Calculated properties

Within r²SCAN+D3(BJ), CsRbS2 (Imm2) is found to have a calculated smallest direct gap of 2.305 eV.
Within HSE06+D3, rhombohedral bismuth(III) telluride (R-3m, no. 166) ([1-100] axis strained by -3.6%, remaining dimensions unchanged) is found to have a calculated smallest direct gap of 0.753 eV, an energy relative to the unstrained cell of 10.00 meV/atom and a uniaxial stress, positive in tension of -2.747 GPa. In experiments on unstrained Bi2Te3 (R-3m), the smallest direct gap is 0.18 eV.
magnesium silicon arsenide (MgSiAs2) (Pna21, no. 33) was studied in DFT-r2SCAN, where its calculated smallest direct gap equals 1.973 eV. Experimentally, MgSiAs2 (I-42d) has an optical gap of 1.83 eV (at an unstated temperature).
Within DFT-HSE06, SrGeN2 (I-42d, no. 122) is found to have a calculated smallest direct gap of 4.030 eV and a hole mass (harmonic mean over directions) of 1.001 m_e.
Within DFT-r2SCAN, Sr4GeTe5 (I4/mmm) is found to have a calculated smallest direct gap of 1.348 eV.
Within SG4, InAl3P2Sb2 (C2) (on the lattice of InGa3P2Sb2) is found to have a calculated smallest direct gap of 1.098 eV.
Within B1WC, Cs2HOCl (P21/m, no. 11) is found to have a calculated smallest direct gap of 5.184 eV.
Within PBE0-1/3, ordered AgIn0.5Al0.5Se2 (I-4, no. 82) is found to have a calculated smallest direct gap of 2.817 eV.
ordered PbS0.25Se0.5Te0.25 (R3m, no. 160) (at 1.5 gigapascals) was studied in DFT-r2SCAN, where its calculated smallest direct gap equals 0.703 eV.
Within DD-RSH-CAM, Ga2SiS (I-42d, no. 122) (-1% uniaxial strain parallel to [100]) is found to have a calculated smallest direct gap of 2.251 eV.
Mg2NH (R-3m, no. 166) was studied in evGW@r²SCAN, where its calculated smallest direct gap equals 3.609 eV.
Within HSE06+D3(BJ), 1T-hafnium(IV) selenide (at 3 gigapascals) is found to have a calculated smallest direct gap of 1.786 eV. In experiments on HfSe2 (1T, P-3m1) at ambient pressure, the smallest direct gap is 2.02 eV (reflectivity).
strontium molybdate(VI) (SrMoO4) (Cmcm, no. 63) was studied in evGW@r²SCAN, where its calculated smallest direct gap equals 7.352 eV.
Within DFT-HSE06, ordered LiTa0.5Nb0.5O3 (Imm2, no. 44) is found to have a calculated smallest direct gap of 4.190 eV and a hole mass (harmonic mean over directions) of 1.550 m_e.
Within DFT-HSE06, Hg2Zn2Se3Te (Cm) (-1.2% biaxial strain in the (001) plane) is found to have a calculated smallest direct gap of 0.723 eV.
bismuth oxyselenide (Bi2O2Se) (I4/mmm, no. 139) was studied in MS2, where its calculated smallest direct gap equals 1.577 eV.